Compound	Space group	System	Theory	Remark	Result	experiment
SrNiCl₆	R-3m, rhombohedral	-	LDA	-	lowest optical phonon at the zone centre (negative if imaginary) -58.56 cm⁻¹	-
SrYZn₄	Immm, orthorhombic	-	r²SCAN	without LO-TO splitting	top optical phonon 182 cm⁻¹	-
Hg4SSe3	R-3m	-	HSE	-	energy of formation -0.07 eV per atom	-
IrZn₆	Fm-3m, cubic	-	r²SCAN	-	electron-phonon coupling constant λ 0.634; electrons' mean free path at 300 K 4.860 nm	-
TiWCN	I41md	-	PET-OMat-S (machine-learned potential)	-	lowest optical phonon at the zone centre (negative if imaginary) 72.41 cm⁻¹	-
AuGaSiSe₄	I-4, tetragonal	-	TASK	-	hole mass (harmonic mean over directions) 1.426 m_e	-
W₂Nb	Cmmm, orthorhombic	on the lattice of W2Re	r²SCAN	-	lowest optical phonon at the zone centre (negative if imaginary) 131.9 cm⁻¹	-
InB₅P₆	R3, rhombohedral	-	PET-OMat-S (machine-learned potential)	-	lowest optical phonon at the zone centre (negative if imaginary) 142.4 cm⁻¹	-
MgCaZn₃O₅	Imm2, orthorhombic	-	r²SCAN+D3(BJ)	doubtful: it includes the strain energy of another functional's geometry	energy of formation -2.13 eV per atom	-
FeB	Cmcm, orthorhombic	+1.2% biaxial strain in the (001) plane	HSE	-	calculated band gap 0.00 eV	unstrained FeB (Pnma): band gap 0 eV (a metal, no gap)
smithsonite (ZnCO3)	R-3c	-	GGA-PBEsol	-	lowest optical phonon at the zone centre (negative if imaginary) 145.9 cm⁻¹; mean lattice thermal conductivity at 300 K 4.804 W/(m K); lattice thermal conductivity across the c axis at 300 K 4.724 W/(m K); lattice thermal conductivity along the c axis at 300 K 4.962 W/(m K); mean lattice thermal conductivity at 300 K with a single isotope of each element 4.872 W/(m K)	thermal conductivity 3.31 W/(m K) (polycrystal, 99% dense, 308 K, measured on a machined disk), thermal conductivity 2.56 W/(m K) (smithsonite, 298 K)
Mg₂Cd₂Se₂TeS	P1, triclinic	-	LC-ωPBE	-	calculated band gap 7.02 eV	-
La₃Ga₂	I4/mmm, tetragonal	-	HSEsol	-	lowest optical phonon at the zone centre (negative if imaginary) 42.32 cm⁻¹	-
YRu2Sb2	I4/mmm	-	GGA-PBEsol	-	bulk modulus 131 GPa	-
Sr₂H₃Br	P-3m1, trigonal	-	r²SCAN+D3(BJ)	-	energy of formation -1.22 eV per atom	-
K₂Mg₂PSb	P4mm, tetragonal	-	evGW0@PBEsol	-	calculated smallest direct gap 2.174 eV	-